Simulation summary

rubidium tetrahydroborate, film with its surfaces parallel to the (001) planes, about 10 Å thick (on the ordered crystal's own axes), with Cl for the outermost H by HSE06 → ionization potential 4.63 eV
MnHfO3 (R3c), point defect Au_Mn, 1 in 8 by LDA → theoretical max. energy gap near E_F 0.990 eV, theoretical ε(lowest unoccupied) − ε(highest occupied) 0.000 eV
InPb4Te5 (I4/mmm), (100) surface, 4.5 Å film by PBEsol → surface energy γ 0.25 J/m^2
Rb2CaH4, film with its surfaces parallel to the (001) planes, about 15 Å thick by rev-vdW-DF2 → ionization potential 4.20 eV
ThPt2 (Fd-3m), Lu substituting for Th, 1 in 8 by WC → density of electronic states g(E) within roughly 0.4 eV on either side of the Fermi level 0.670 states/eV per atom
ordered SnPbPBr0.5Cl0.5 (P2/m) by PET-OMAD-S (machine-learned potential) → volume per atom 26.8 Å^3/atom
ordered PtGe0.5Si0.5 (Pmc2_1) by PET-OMat-S (machine-learned potential) → volume per atom 16.1 Å^3/atom
MoO2-type technetium dioxide by PBEsol → cell length a 5.436 Å, b 4.750 Å, lattice parameter c 5.497 Å, density 6.921 g/cm3, average distance from each atom to its closest neighbor 1.941 Å, conventional-cell β 118.5 degrees [observed: a = 5.692, b = 4.762, c = 5.523 Å (powder, 298 K, combined synchrotron X-ray and neutron Rietveld refinement, on the paper's own axes), density = 6.9 g/cm³]
ZrSSe (P3m1), 2D sheet, 3 layers by PBE+D3(BJ) → cleavage energy E_cl 0.45 J/m^2
LiCuClBr (P3m1), (11-20) surface, 9.7 Å film by r²SCAN → theoretical direct gap E_g,dir 2.501 eV
CsCl-type cesium bromide(110) surface, 9.0 Å film by PBE+D3(BJ) → ionization potential 5.11 eV [observed: CsBr (Pm-3m): ionisation energy = 7.29 eV (photoelectric threshold)]
FeCoO4 (P2/m), sheet, 2 layers by r2SCAN+rVV10 → magnetic moment per atom 0.50 μ_B/atom
SnPtS4 (C2/m), 2D sheet, 1 layer by LDA → ionization potential 6.24 eV
Nb2WVO8 (P2/m), point defect Se_O (next to 2 Nb and 1 W), 1 in 16 by r²SCAN (remark: doubtful: it includes the strain energy of another functional's geometry) → energy of substitution 5.60 eV
ordered InSe0.75S0.25 (P3m1) by PBE+D3(BJ) → elastic stiffness constant C13 13.24 GPa, elastic stiffness constant C33 39.68 GPa, elastic stiffness constant C44 9.33 GPa, ν_H 0.276
Ta4N5 (I4/m), neutral N interstitial, 36-atom cell by PBEsol → density of electronic states g(E) within roughly 0.4 eV on either side of the Fermi level 0.172 states/eV per atom